CaMg2Bi2 (space group P-3m1), -0.5% biaxial strain in the (0001) plane; PBE+D3(BJ); calculated smallest valence-to-conduction band gap at the same k-point 0.679 eV
orthorhombic BiGaNi2 (space group No. 31), uniaxial strain ∥ [001]: +1.5%; PBE; distance from bismuth to the furthest atom in its first coordination sphere 3.459 angstrom; ⟨ε_⊥⟩ -0.618 %
trigonal ZnHgCdTe3 (space group No. 156), (0001)-plane biaxial strain: -3.6%, cell clamped out of plane; PBEsol; frequency of the lowest Γ-point optical mode (negative values denote imaginary frequencies) 16.93 cm^-1
InGa3Sb4 (space group R3m); LDA; E_f -0.12 eV/atom
fcc Ir (space group Fm-3m); r2SCAN; DOS near E_F (about ±0.2 eV) 0.904 states/eV per atom; average v_F 7.981 10⁵ m/s; modulus of rigidity (Hill average) 239.5 GPa; VRH-averaged elastic modulus E 593.3 GPa; elastic stiffness constant C11 635.5 GPa; elastic stiffness constant C12 250.0 GPa; vs experimental value: shear modulus 208 GPa (293 K), Young's modulus 517 GPa, C11 580 GPa (single crystal, 300 K), C12 242 GPa (single crystal, 300 K)
rhombohedral PtFe (space group No. 166); PBE; D_calc 14.79 g/cm³; mean nearest-neighbour distance 2.697 angstrom; cell parameter a 2.726 angstrom; lattice constant c 13.14 angstrom; average distance from the Fe site to its 12 nearest neighbors 2.711 angstrom; vs experimental value: PtFe (P4/mmm): density 15.5 g/cm³ (equiatomic permanent-magnet alloy)
γ-TiCu (space group P4/nmm); PBEsol; cell parameter a 3.075 angstrom; lattice constant c 5.825 angstrom; D_calc 6.717 g/cm³; mean nearest-neighbour distance 2.562 angstrom; vs experimental value: a = 3.108, c = 5.887 Å (γ, tetragonal); TiCu (amorphous): density 6.25 g/cm³
InS, sheet, +1.6% uniaxial strain in its plane, at right angles to a shortest lattice vector; r2SCAN+D4; EA 4.56 eV
orthorhombic Nb2TaP3 (space group No. 44), under +0.75% shear between [010] and [100]; PBEsol; strain energy 0.550 meV atom⁻¹; shear stress component 1.520 GPa
TiO2-II (space group Pbcn); GFN1-xTB (tight binding); V/N 9.2 Å3/atom; vs experimental value: TiO2 (P42/mnm): volume 10.39 Å³/atom (diffraction)
orthorhombic Ru2SrBaO6 (space group No. 44); rev-vdW-DF2; total magnetic moment per atom 0.34 μB/atom
rock-salt ZrN (space group No. 225), biaxial ε_∥ = -3%, (001) plane; r2SCAN (remark: without LO-TO splitting); highest-frequency Γ mode without LO–TO splitting 573 cm^-1
wurtzite MgTe; GW (G0W0@PBE); calculated smallest valence-to-conduction band gap at the same k-point 3.708 eV; vs experimental value: band gap 3.49 eV (β, wurtzite, direct)
monoclinic Sn2Ni3Sb2 (space group No. 12); PET-OMAD-S (machine-learned potential); V/N 17.8 Å3/atom
rhombohedral GeSe (space group R3m), +2% biaxial strain in the (0001) plane, other dimensions held; PBEsol; mean nearest-neighbour distance 2.693 angstrom; smallest first-neighbour distance of germanium 2.693 angstrom; distance from germanium to the furthest atom in its first coordination sphere 2.980 angstrom
Sc2InN3 (space group Immm), +4.5% shear strain between [100] and [010]; HSE06; calculated smallest valence-to-conduction band gap at the same k-point 2.844 eV